DFT results

At the GW (G0W0@PBE) level, Hf₃GeO₈ (P4̄m2, no. 115) shows a calculated band gap of 2.5 eV.

According to DFT (r2SCAN), MoW (R3, no. 146) (-1.2% biaxial strain in the (10-10) plane) has a density of states within about 0.2 eV of the Fermi level of 0.435 states/eV per atom, an energy relative to the unstrained cell of 6.770 meV/atom and a mean in-plane stress, positive in tension of -5.386 GPa.

At the PET-OMat-S+D3(BJ) (machine-learned potential) level, AlGaN₂ (Pm, no. 6) (-1.5% biaxial strain in the (100) plane) shows a volume of 9 Å³ per atom.

According to DFT (PBE), rock-salt RbCl (Fm-3m) has a volume of 38 Å³ per atom. In the lab, RbCl (Fm-3m) shows a volume of 35.60 Å³/atom (diffraction).

At the DFT (PBEsol) level, MnP-type FeAs (Pnma) (-3% biaxial strain in the (001) plane) shows a longest distance from Fe to its first shell of neighbours of 2.475 Å and a strain normal to the (001) plane of 2.672 %.

At the HSE03 level, paraelectric TaLiO₃ shows a calculated smallest direct gap of 4.573 eV. In experiments on TaLiO3 (R3c), the smallest direct gap is 4.9 eV (298 K).

At the vdW-DF-cx level, VTa₃C₄ (Pmmm, no. 47) shows a volume of 11 Å³ per atom.

According to DFT (LDA), rutile HfO₂ (+3% biaxial strain in the (001) plane, other dimensions held) has an energy relative to the unstrained cell of 32.78 meV/atom and a mean in-plane stress, positive in tension of 13.46 GPa.

At the PET-MAD-S 1.6 (machine-learned potential) level, a 2D form of Mo₃TaSeTe₇ (remark: doubtful: it includes the strain energy of another functional's geometry) shows a formation energy of -0.3 eV per atom.

According to PBE+rVV10L, InGaSe2Te (R3m) (at 3 GPa) has a calculated band gap of 0.0 eV.

According to DFT (PBEsol), SnV₅N₆ (C2/m, no. 12) has a mean distance from the V site to its 6 nearest neighbours of 2.101 Å.

At the PBE+U level, W₂MnAgO₈ (C2/c, no. 15) shows a lattice constant a of 9.816 Å, a lattice constant b of 11.96 Å, a lattice constant c of 5.119 Å and a β of the conventional cell of 92.60 °.